PET-OMat-S (machine-learned potential) run on SrP in #12 finished: volume = 26.8 Å³ per atom [experimental value: SrP (P-62m): volume 28.14 Å³/atom (diffraction)]
rVV10 run on SnBi4Se7 in P-3m1 finished: shear modulus (Hill average) = 22.94 GPa, Young's modulus (Hill average) = 57.81 GPa, elastic constant C11 = 82.46 GPa, elastic constant C12 = 24.28 GPa, elastic constant C13 = 26.96 GPa